Calculated properties

We ran PET-OMAD-S (machine-learned potential) on Al2MgZn4 (space group No. 12) and found that its bulk elastic modulus is 71 GPa.
We ran HSE06 on La2Mn2O3Te2 (space group No. 139) (biaxial ε_∥ = -2.4%, (100) plane) (remark: without LO-TO splitting) and found that its highest-frequency Γ mode without LO–TO splitting is 470 cm⁻¹.
When HfO8Zr3 (space group No. 1) is calculated with MACE-MPA-0 (machine-learned potential), the v_t (polycrystal) is 3.499 km/s and the Debye temperature from elastic constants is 506.8 K.
We ran PBEsol on copper germanium telluride (space group No. 44) (remark: without LO-TO splitting) and found that its highest-frequency Γ mode without LO–TO splitting is 217 cm⁻¹.
We ran HSE06+D3(BJ) on SnPt2S2Se4 (space group C2/m) and found that its lowest ω_opt(Γ) (< 0 if imaginary) is 78.58 cm⁻¹.
We ran HSE06 on Cu2LaSn3 (space group No. 191) (lattice parameters set to LaCu2Ga3 values) and found that its D(E) averaged from about 0.2 eV below to about 0.2 eV above E_F is 0.196 states/eV per atom.
When In3GaSe3S (space group R3m) (+4.5% shear strain between [1-100] and [0001]) is calculated with PBE0, the calculated E_g (direct) is 1.862 eV.
When K2S4SnSr (space group No. 121) (-4.5% biaxial strain parallel to (001), zero out-of-plane strain) is calculated with PBEsol, the static dielectric constant κ is 9.5.
We ran HSE06 on Cd3Hg2S2Te3 (space group No. 44) and found that its cell volume per atom is 31.1 A^3/atom.
When BaLi2O2 (space group No. 164) is calculated with PBEsol, the m_e* is 0.72 m_e.
When SeSnTe3Zn2 (space group No. 8) is calculated with PBEsol, the cell volume per atom is 29.4 A^3/atom.
When ScGaAlN3 (space group I4mm) is calculated with SCAN (remark: doubtful), the m_e* is 0.31 m_e.
We ran r2SCAN on YAlIn2F8 (space group P-1) and found that its average high-frequency dielectric constant is 3.046 and its directionally averaged long-wavelength refractive index is 1.745.
We ran PBEsol on Ta2Zr2CN (space group P3m1) and found that its bulk elastic modulus is 202 GPa.
When AuRhZr (space group No. 107) is calculated with PBEsol, the single-crystal elastic constant C44 is 66.49 GPa, the isotropically averaged Drude plasma energy is 3.490 eV, the intraband plasma energy for polarisation parallel to the basal plane is 3.725 eV, the Drude plasma energy ħω_p along the c axis is 2.963 eV, the mean ρ_0 × λ over crystal directions is 13.87 10⁻¹⁶ Ω m² and the (ρλ)_ab is 12.00 10⁻¹⁶ Ω m².
We ran r²SCAN+SOC on Mg2PtAg (space group P4/mmm) and found that its E_form is -0.54 eV/atom.
When Mg2Hg3S4Se (space group R3m) is calculated with r2SCAN, the calculated electronic band gap is 0.40 eV.
When Al2BaMg6 (space group No. 123) is calculated with PET-MAD-S 1.6 (machine-learned potential), the cell volume per atom is 25.2 A^3/atom.
We ran r2SCAN on MgO6Sr2Te (space group No. 12) and found that its cell volume per atom is 12.4 A^3/atom.
We ran r²SCAN-L on CdLuAsS (space group R3m) and found that its m_e* is 0.22 m_e.
When In2AsSb (space group P4/nmm) is calculated with PBEsol, the E_form is 0.01 eV/atom.
When LiAuC2 (P-6m2) is measured, the highest zone-centre phonon is 1998 cm⁻¹ (Raman). We ran PET-MAD-S 1.6 (machine-learned potential) on LiAuC2 (space group P-6m2) (remark: without LO-TO splitting) and found that its highest-frequency Γ mode without LO–TO splitting is 1992 cm⁻¹.
When BeCd4Se2Te3 (space group No. 44) is calculated with HSE06, the lowest ω_opt(Γ) (< 0 if imaginary) is 31.52 cm⁻¹.
We ran PET-MAD-S 1.6 (machine-learned potential) on Co3NiRh2Ti2 (space group No. 69) (+2.4% uniaxial deformation along [001]) (remark: without LO-TO splitting) and found that its highest-frequency Γ mode without LO–TO splitting is 288 cm⁻¹.
We ran r2SCAN on thortveitite (Sc2Si2O7) (space group C2/m) (+0.5% uniaxial strain along [001]) and found that its d_max from Si to its first coordination shell is 1.633 Å and its average lateral strain is -0.167 %.
When ScTi7 (space group P-6m2) is calculated with PBEsol, the cell volume per atom is 17.3 A^3/atom.
When La2NiGa (space group R3m) is calculated with MACE-MPA-0 (machine-learned potential) (remark: doubtful: it relaxed to a cell whose proportions differ from the given one's by over 8%), the cell volume per atom is 23.6 A^3/atom.
When CuIr2Y2 (space group No. 71) (-3% uniaxial deformation along [010]) is calculated with HSE06, the calculated electronic band gap is 0.00 eV.
We ran HSE06+D3(BJ) on Y4Se3SCl4 (space group Fmm2) (+1.5% shear strain between [100] and [001]) (remark: without LO-TO splitting) and found that its highest-frequency Γ mode without LO–TO splitting is 291 cm⁻¹.
When GaLi2Pd (space group No. 216) is calculated with rSCAN, the cell volume per atom is 13.8 A^3/atom.
We ran rVV10 on Pt2S6SeSn2Te (space group No. 8) and found that its cell volume per atom is 23.0 A^3/atom.
Measurements on unstrained Ni2O6SbSc (R3) find a highest zone-centre phonon of 723 cm⁻¹ (polycrystal, unpolarised Raman). When Ni2O6SbSc (space group No. 146) (-1.5% biaxial strain parallel to (11-20), zero out-of-plane strain) is calculated with SevenNet-l3i5 (machine-learned potential) (remark: not the ground state; without LO-TO splitting), the highest-frequency Γ mode without LO–TO splitting is 688 cm⁻¹.